Zn₂HfBa (P4/mmm) (+1% strain applied along the [110] axis) was studied in SevenNet-l3i5 (machine-learned potential) (remark: doubtful: it relaxed to a cell whose proportions differ from the given one's by over 8%; without LO-TO splitting), where its highest-frequency Γ mode without LO–TO splitting equals 163 cm-1. In₂PSb (P-4m2) (under +3.6% shear between [100] and [001]) was studied in PET-OMat-S (machine-learned potential) (remark: without LO-TO splitting), where its highest-frequency Γ mode without LO–TO splitting equals 265 cm-1. Within LAK, HfNiSi (F-43m) (remark: without LO-TO splitting) is found to have a highest-frequency Γ mode without LO–TO splitting of 304 cm-1. Within MACE-MPA-0 (machine-learned potential), IrCoCu2Al4 (Cmm2) (remark: without LO-TO splitting) is found to have a highest-frequency Γ mode without LO–TO splitting of 471 cm-1. B2 MnPd (Pm-3m) was studied in PBE (remark: not the ground state; without LO-TO splitting), where its highest-frequency Γ mode without LO–TO splitting equals 197 cm-1. CoWSi₂ (P4/mmm) was studied in PBE (remark: without LO-TO splitting), where its highest-frequency Γ mode without LO–TO splitting equals 343 cm-1. aktashite (Hg₃Cu₆As₄S₁₂) (-1.5% strain applied along the [0001] axis) was studied in PBEsol (remark: without LO-TO splitting), where its highest-frequency Γ mode without LO–TO splitting equals 369 cm-1. TaHfC₂ (P4/mmm) was studied in PBEsol (remark: without LO-TO splitting), where its highest-frequency Γ mode without LO–TO splitting equals 638 cm-1. AlCu₂Hf (P4mm) (constrained to the TiCu₂Al lattice) was studied in PET-OMat-S (machine-learned potential) (remark: without LO-TO splitting), where its highest-frequency Γ mode without LO–TO splitting equals 316 cm-1. Within SevenNet-0 (machine-learned potential), In2GaAlO6 (R3) (remark: without LO-TO splitting) is found to have a highest-frequency Γ mode without LO–TO splitting of 625 cm-1. Within GFN1-xTB (tight binding), zinc-blende SiGe (remark: without LO-TO splitting) is found to have a highest-frequency Γ mode without LO–TO splitting of 332 cm-1. In the lab, Si0.5Ge0.5 (diamond-type random alloy, Fd-3m) shows a highest zone-centre phonon of 490 cm⁻¹ (film, 300 K, Raman scattering). Within PBE+D4, InNaO₂ (R-3m) (constrained to the AgInO₂ lattice) (remark: doubtful; without LO-TO splitting) is found to have a highest-frequency Γ mode without LO–TO splitting of 599 cm-1. B2 AuZn (Pm-3m) was studied in PBE (remark: without LO-TO splitting), where its highest-frequency Γ mode without LO–TO splitting equals 131 cm-1. LiF (Fm-3m) (+1% biaxial strain in the (001) plane) was studied in RPBE+D3 (remark: without LO-TO splitting), where its highest-frequency Γ mode without LO–TO splitting equals 275 cm-1. As measured, unstrained LiF (Fm-3m) has a highest zone-centre phonon of 305.2 cm⁻¹. PbZrBa₂O₆ (P4/mmm) was studied in LDA (remark: without LO-TO splitting), where its highest-frequency Γ mode without LO–TO splitting equals 747 cm-1. AlInSb₂ (R3m) (-0.75% (0001) biaxial strain) was studied in MACE-MPA-0 (machine-learned potential) (remark: without LO-TO splitting), where its highest-frequency Γ mode without LO–TO splitting equals 292 cm-1. InLaSr₂ (Fm-3m) was studied in PET-OMat-S (machine-learned potential) (remark: without LO-TO splitting), where its highest-frequency Γ mode without LO–TO splitting equals 95 cm-1. MoWS₂Se₂ (P-6m2) was studied in PET-OMAD-S+D3(BJ) (machine-learned potential) (remark: without LO-TO splitting), where its highest-frequency Γ mode without LO–TO splitting equals 424 cm-1. Within PBE+D3(BJ), CdCl2-type NiCl₂ (-4.5% (0001) biaxial strain) (remark: without LO-TO splitting) is found to have a highest-frequency Γ mode without LO–TO splitting of 272 cm-1. Within PET-OMAD-S (machine-learned potential), ZnSiN₂ (R3m) (-2.25% strain applied along the [11-20] axis) (remark: without LO-TO splitting) is found to have a highest-frequency Γ mode without LO–TO splitting of 1001 cm-1. Within PBEsol+D3(BJ), Bi₂O₂Se (I4/mmm) (-1.6% strain applied along the [001] axis) (remark: without LO-TO splitting) is found to have a highest-frequency Γ mode without LO–TO splitting of 468 cm-1. CuZrSi₂ (P4/nmm) (-2% (001) biaxial strain) was studied in PBE (remark: without LO-TO splitting), where its highest-frequency Γ mode without LO–TO splitting equals 362 cm-1. Within PET-MAD-S 1.6 (machine-learned potential), InCuTe₂ (R-3m) (remark: without LO-TO splitting) is found to have a highest-frequency Γ mode without LO–TO splitting of 145 cm-1. GeSi₂ (Imm2) was studied in Tersoff (force field) (remark: without LO-TO splitting), where its highest-frequency Γ mode without LO–TO splitting equals 514 cm-1. Within PBE, a 2D sheet of SnSe₂ (remark: without LO-TO splitting) is found to have a highest-frequency Γ mode without LO–TO splitting of 249 cm-1. Al₃ScC₃ (P6₃/mmc) (-0.5% strain applied along the [0001] axis) was studied in PBEsol (remark: without LO-TO splitting), where its highest-frequency Γ mode without LO–TO splitting equals 791 cm-1. ZrO2 (Fm-3m) (on the lattice of CeO2) was studied in PBE (remark: without LO-TO splitting), where its highest-frequency Γ mode without LO–TO splitting equals 402 cm-1. In experiments on unstrained ZrO2 (monoclinic, P21/c), the highest zone-centre phonon is 757 cm⁻¹ (highest Raman-active mode, Raman spectroscopy). Co2PtNiSi4 (Pm) was studied in GFN1-xTB (tight binding) (remark: doubtful: it relaxed to a cell whose proportions differ from the given one's by over 8%; without LO-TO splitting), where its highest-frequency Γ mode without LO–TO splitting equals 405 cm-1. Within MACE-MPA-0 (machine-learned potential), Ni₆CoMn (P4/mmm) (remark: without LO-TO splitting) is found to have a highest-frequency Γ mode without LO–TO splitting of 256 cm-1. Within PBE, TaNbP2 (Imm2) (-1.6% biaxial strain in the (001) plane) (remark: without LO-TO splitting) is found to have a highest-frequency Γ mode without LO–TO splitting of 396 cm-1. Within SevenNet-l3i5 (machine-learned potential), NiAs-type NiS (+2% axial strain along [1-100] at fixed cross-section) (remark: without LO-TO splitting) is found to have a highest-frequency Γ mode without LO–TO splitting of 288 cm-1. Experiment gives unstrained NiS (R3m) a highest zone-centre phonon of 370 cm⁻¹ (Raman). Within PBEsol, TiO₂ (Fd-3m) (+2.4% (001) biaxial strain, out-of-plane dimension fixed) (remark: without LO-TO splitting) is found to have a highest-frequency Γ mode without LO–TO splitting of 921 cm-1. In the lab, unstrained TiO2 (P42/mnm) shows a highest zone-centre phonon of 828 cm⁻¹ (300 K, polarised Raman).